Calculations on tetragonal CaVS₃ (P4mm, #99) (spins ferromagnetic) with DFT-LDA (remark: doubtful: it includes the strain energy of another functional's geometry) yield an E_form of -1.2 eV atom⁻¹.

With SevenNet-0 (machine-learned potential), we obtain for SnGe2Se3 (I4/mmm) an E_form of -0.3 eV atom⁻¹.

With PET-MAD-S 1.6 (machine-learned potential), we obtain for monoclinic W₂HfSnS₈ (C2/m, #12) an E_form of -0.9 eV atom⁻¹.

Calculations on SrSc2SnO6 (R32) with r2SCAN meta-GGA (remark: doubtful: it includes the strain energy of another functional's geometry) yield an E_form of -2.9 eV atom⁻¹.

Calculations on rhombohedral LaTi₂BiO₆ (R32, #155) with SCAN (remark: doubtful: it includes the strain energy of another functional's geometry) yield an E_form of -2.9 eV atom⁻¹.

With r2SCAN meta-GGA, we obtain for monoclinic In₄AlPAs₄ (Cm, #8) an E_form of -0.4 eV atom⁻¹.

With MACE-MPA-0 (machine-learned potential), we obtain for orthorhombic RuWCN (Pmm2, #25) an E_form of 0.1 eV atom⁻¹.

With PBE+U, we obtain for Ca2V2O7 (P-1) an E_form of -2.9 eV atom⁻¹. When it is measured, the formation enthalpy is -3083 kJ/mol, or -2.905 eV/atom (298 K, Kubaschewski's thermochemical tables).